Simulation summary

Formula & Space group & System & Theory & Remark & Result & experiment \\
\hline
Ra$_{2}$SrHf$_{3}$O$_{9}$ & P6$_{3}$/mmc, hexagonal & - & DFT (r2SCAN) & - & clamped-ion dielectric permittivity ε(∞) 4.12; min ω$_{opt}$(Γ) -103 1/cm; highest Γ-point phonon frequency including LO–TO splitting 825 1/cm & - \\
CaAs2O6 & P-31m & - & DFT (r2SCAN) & - & D$_{calc}$ 4.58 g/cc; signed distance to the hull of all other phases (positive above) -86 meV per atom; cohesive energy of the solid 4.67 eV/atom & - \\
MgWO$_{4}$ & C2, monoclinic & - & DFT (r2SCAN) & - & average volume per atom 12.7 Å³ per atom & MgWO4 (P2/c): volume 10.98 Å³/atom (diffraction) \\
Lu$_{3}$In$_{2}$Ga$_{7}$O$_{18}$ & Cm, monoclinic & - & DFT (r2SCAN) & - & D$_{calc}$ 6.87 g/cc & - \\
Li2NiAl3 & P-3m1 & - & DFT (PBEsol) & - & phonon-limited resistivity along the most conductive direction at room temperature 7.76 μΩ cm; ratio of the resistivity along the least conductive direction to that along the most conductive 1.17; resistivity of a square wire of width 8 nm at room temperature 26.0 μΩ cm; weight resistivity due to phonon scattering (T = 300 K) 26.7 μΩ cm g/cm³ & - \\
Nb$_{3}$Te$_{2}$ & I4/mmm, tetragonal & - & r²SCAN+rVV10 & - & average volume per atom 22.6 Å³ per atom & - \\
LaCuGa$_{3}$ & I4mm, tetragonal & - & DFT (r2SCAN) & - & average volume per atom 19.1 Å³ per atom & volume 19.17 Å³/atom (293 K, diffraction) \\
NaSH & P2$_{1}$/m, monoclinic & - & r²SCAN+rVV10 & - & D$_{calc}$ 1.89 g/cc; signed distance to the hull of all other phases (positive above) -96 meV per atom; cohesive energy of the solid 3.00 eV/atom & NaSH (R-3m): density 1.79 g/cm³ (298 K) \\
ZrIrSn & P$\bar{6}$2m, hexagonal & - & DFT (r2SCAN) & - & D$_{calc}$ 11.55 g/cc; signed distance to the hull of all other phases (positive above) 18 meV per atom; cohesive energy of the solid 6.17 eV/atom; D(E$_{F}$) 0.15 per eV per atom & - \\
NbRu$_{2}$Zn & Fm$\bar{3}$m, cubic & - & linear response in PBEsol & - & electron-phonon mass enhancement parameter λ 0.47 & - \\
KRu$_{2}$As$_{2}$ & I4/mmm, tetragonal & - & DFT (PBEsol) & - & Allen–Dynes logarithmic average frequency 12.8 meV; λ⟨ω²⟩ 98 meV² & - \\
LiPaO3 & R3c & - & DFT (PBEsol) & - & average volume per atom 13.0 Å³ per atom & - \\
Cs$_{2}$PdSe$_{2}$ & Immm, orthorhombic & - & r²SCAN+rVV10 & with a line 88% as strong at 193 cm⁻¹ & strongest Raman mode frequency 164 1/cm & - \\
SnIBr & Pnma, orthorhombic & - & hybrid DFT (HSE06) & - & theoretical E$_{g}$ 3.05 eV & - \\
weberite-type La$_{3}$TaO$_{7}$ & - & - & r²SCAN, of the electrons alone, at long wavelengths & - & index of refraction 2.116; birefringence Δn 0.024 & - \\
Bi(CN$_{2}$)F & Pmmm, orthorhombic & - & hybrid DFT (HSE06) & - & net magnetic moment μ 0.00 μB per atom & - \\
TaO2(ClO2) & P21 & - & r²SCAN, of the electrons alone, at long wavelengths & - & birefringence Δn 0.524; index of refraction 2.019 & - \\
AgNbMoO$_{6}$ & Cm, monoclinic & - & r²SCAN with independent particles and HSE06's gap & - & IPA optical dielectric constant 5.32; polarization anisotropy of the absorption onset 0.63 eV; maximum theoretical power conversion efficiency (PCE) of a solar absorber layer 500 nm thick 12.0 %; optical absorption coefficient α at 589 nm 0.00 per μm & - \\
K$_{2}$SnBi & P4/mmm, tetragonal & - & r²SCAN+rVV10 & - & optical transmission window width above the lowest-energy plasmon 0.00 eV; width of the photon-energy range with indefinite permittivity 2.21 eV; CIELAB chroma 1; perceptual lightness L* 87; a* -1; b* (yellowness/blueness) 0.00 & - \\
Mg$_{2}$Co$_{5}$SiB$_{2}$ & P4/mbm, tetragonal & - & DFT (PBEsol) & - & full-QHA α$_{V}$/3 at room temperature (PBEsol) 9.5 10⁻⁶/K; fraction of the positive thermal expansion canceled by negative-Grüneisen modes at room temperature (PBEsol) 0.0 % & - \\
Sr$_{2}$LaAlO$_{5}$ & Pna2$_{1}$, orthorhombic & temperature: 300 & DFT (PBEsol) & - & κ$_{L}$ in the highest-conductivity direction (BTE, PBEsol, 300 K) 1.83 W/mK; directionally averaged isotopically pure lattice thermal conductivity κ$_{lat}$ at room temperature from the Boltzmann transport equation with the PBEsol functional 1.68 W/mK; relative contribution of four-phonon processes to the scattering of heat-carrying modes at room temperature, from the Boltzmann transport equation with the PBEsol functional 12 %; PBEsol BTE phonon MFP at 50% thermal conductivity accumulation at room temperature 16.9 nm & - \\
Ti$_{3}$N$_{2}$H & P$\bar{3}$m1, trigonal & - & DFT (r2SCAN) & - & theoretical E$_{g}$ 0.00 eV & - \\
Cs$_{2}$NaSbSe$_{4}$ & I$\bar{4}$2m, tetragonal & - & r²SCAN+rVV10 & - & ε$_{s}$ 6.9 & - \\
AgTeS & P2$_{1}$3, cubic & - & DFT (PBEsol) & - & D$_{calc}$ 6.49 g/cc; D(E$_{F}$) 0.58 per eV per atom & - \\